Formula & Space group & System & measured & Method & Remark & Volume [Å³/atom] \\
\hline
ordered GaTe0.75Se0.25 & P3m1 & - & - & HSE06+D3(BJ) & - & 27.5 \\
Mg3Sc4Al & P4/mmm & - & - & HISS & - & 22.2 \\
delta-hafnium(III) nitride & - & - & volume = 11.53 Å³/atom (diffraction) & optB86b-vdW & - & 11.5 \\
ordered Mg0.25Cd0.5Hg0.25Se & I-42m & - & - & DFT-PBEsol & - & 27.8 \\
C11b Cr2Al & - & - & - & DFT (LDA) & - & 11.9 \\
BaCa4O5 & C2/m & - & - & vdW-DF-cx & - & 15.2 \\
ZnHfN2 & I-42d & - & - & MACE-MPA-0+D3(BJ) (machine-learned potential) & - & 13.3 \\
AgHg2TlTe4 & I-42m & - & - & MS0 & - & 34.2 \\
SrCa2Zn3 & P4/mmm & - & - & DFT-HSE06 & - & 27.1 \\
SbNSe & P2_1/c & - & - & PBEsol+D3 & doubtful: the cell isn't fully relaxed & 27.8 \\
tungsten(IV) telluride & R3m & (0001) biaxial strain, ε = +3% & - & DFT (LDA) & - & 25.0 \\
ordered Ga0.625Al0.375Sb0.5As0.5 & Amm2 & - & - & PET-OMAD-S (machine-learned potential) & - & 25.7 \\
YAlF6 & Fm-3m & - & - & PET-MAD-S 1.6+D3(BJ) (machine-learned potential) & - & 15.7 \\
Ba2CuNiGe6 & Amm2 & at 2 GPa & - & DFT-HSE06 & - & 20.2 \\
SrNi2Al3 & P6/mmm & - & - & r2SCAN+rVV10 & - & 17.0 \\
AcSCl & F-43m & -0.5% biaxial strain in the (111) plane & - & BEEF-vdW & - & 29.7 \\
La7In & Fm-3m & - & - & SevenNet-0 (machine-learned potential) & - & 35.1 \\
Fe2Al & I4/mmm & - & - & DFT-r2SCAN & doubtful: it relaxed to a cell whose proportions differ from the given one's by over 8% & 12.4 \\
Sr3Ca3GeO8 & C2/m & - & - & vdW-DF3-opt2 & - & 15.4 \\
carbon diselenide & Cmce & under 6 GPa & - & r2SCAN+D3(BJ) & - & 20.9 \\
ScNb2Si2 & P4/mbm & - & - & PET-MAD-S 1.6 (machine-learned potential) & - & 16.5 \\
Cs2SnCl4I2 & I4/mmm & - & - & DFT (LDA) & - & 32.2 \\
RuCu8 & I4/mmm & at 3 GPa & - & HISS & - & 11.9 \\
Ta2WNi & P4/mmm & - & - & DFT-PBEsol & - & 15.4 \\
Ti2WNi & Immm & - & - & DFT-HSE06 & - & 14.5 \\
elemental nitrogen & P6_3/mmc & +4.5% uniaxial deformation along [11-20] & - & rev-vdW-DF2 & doubtful: two programs disagree under rev-vdW-DF2 & 22.3 \\
15R-zinc monosulfide & - & (0001) biaxial strain, ε = +1.5% & unstrained ZnS (15-layer polytype, R3m): volume = 19.85 Å³/atom (diffraction) & PET-MAD-S 1.6 (machine-learned potential) & - & 20.0 \\
BeP & C2/m & - & - & DFT-PBEsol & - & 11.9 \\
ordered BaGe0.5Si0.5N2 & I-4 & - & - & DFT-PBEsol & - & 14.8 \\
ordered Zn0.4Cd0.6Se0.2S0.8 & Cm & - & - & DFT (LDA) & - & 22.4 \\
ordered Ge0.4Si0.6 & R-3m & - & - & PET-OMAD-S (machine-learned potential) & - & 21.0 \\
Au2InCuSb2 & R3m & - & - & DFT-PBEsol & - & 22.4 \\